GGA-PBEsol predicts that TiGeO4 (I-4m2) (remark: doubtful: two programs disagree under PBEsol) has an orientation-averaged phonon thermal conductivity at 300 K of 19.80 W/mK, a κph(300 K) perpendicular to the c axis of 22.21 W/mK, a lattice thermal conductivity in the c direction at 300 K of 14.96 W/mK and an orientation-averaged phonon thermal conductivity at 300 K for isotopically pure material of 20.11 W/mK.
GGA-PBEsol gives hafnium(IV) sulfide (HfS2) (No. 227) an atomic volume of 22.2 A^3/atom.
PBEsol+DMFT predicts that AgCoZnGa (F-43m) has a theoretical band-gap energy of 0.00 eV.
HSE06 gives ordered In0.25Ga0.25Al0.5N (No. 38) ((001) in-plane biaxial strain of -1%) a theoretical direct band gap of 2.909 eV.
r²SCAN predicts that scheelite-type YVO4 (I41/a) (+2% uniaxial strain along [001]) has a length of lattice vector a of 5.002 angstrom, a c of 11.43 angstrom, a mass density of 4.736 g/cm3, an average nearest-neighbor distance ⟨dNN⟩ of 1.826 angstrom, a shortest V–X distance (X in the first shell) of 1.722 angstrom and a largest V–ligand distance in the first coordination shell of 1.722 angstrom. In experiments on unstrained YVO4 (I41/a), a = 5.032, c = 11.233 Å (powder, synchrotron X-ray diffraction). In experiments on unstrained YVO4 (I41/amd), the density is 4.22 g/cm³ (298 K).
LDA gives NbW3S8 (niobium tungsten sulfide) (No. 12) (remark: doubtful: it includes the strain energy of another functional's geometry) an excess enthalpy over a mechanical mixture of P-3m1 NbS2 and P-3m1 WS2 of -8.308 meV atom⁻¹.
GGA-PBEsol gives AlSiP (No. 156) (remark: without LO-TO splitting) a maximum zone-center phonon frequency (no LO-TO splitting) of 492 cm-1.
r²SCAN predicts that RhAl3 intermetallic (No. 63) has a Debye temperature from elastic constants of 487.3 K.
vdW-DF3-opt2 gives aluminum orthovanadate (AlVO4) (No. 13) an atomic volume of 9.2 A^3/atom.
GGA-PBEsol gives ordered Ga0.5Al1.5NAs (No. 156) (at the lattice parameters of GaAl3N2P2) (remark: without LO-TO splitting) a maximum zone-center phonon frequency (no LO-TO splitting) of 713 cm-1.
PET-OMAD-S (machine-learned potential) gives ordered NbAs0.75P0.25 (No. 5) an atomic volume of 16.8 A^3/atom.
HSEsol predicts that YZrNb2Ge2 (yttrium zirconium niobium germanide) (No. 99) has a theoretical band-gap energy of 0.00 eV.
HSE06 gives SrGa2Se2Te2 (No. 66) (at the lattice parameters of BaGa2Se2Te2) a theoretical band-gap energy of 1.94 eV.
HSE06 predicts that Cs2CdZn2O4 (cesium cadmium zinc oxide) (No. 12) has a theoretical band-gap energy of 2.71 eV.
SCAN gives InAl3N3As (Pm) a N(E) within ~0.2 eV of EF of 0.053 states/eV per atom.
PBEsol+DMFT gives Cr5Al intermetallic (No. 123) a long-time d-shell moment in the paramagnet (maximum over sites) of 1.097 Bohr magnetons, a maximum instantaneous local moment of a d shell of 2.352 Bohr magnetons and a quasiparticle mass renormalisation of 1.950.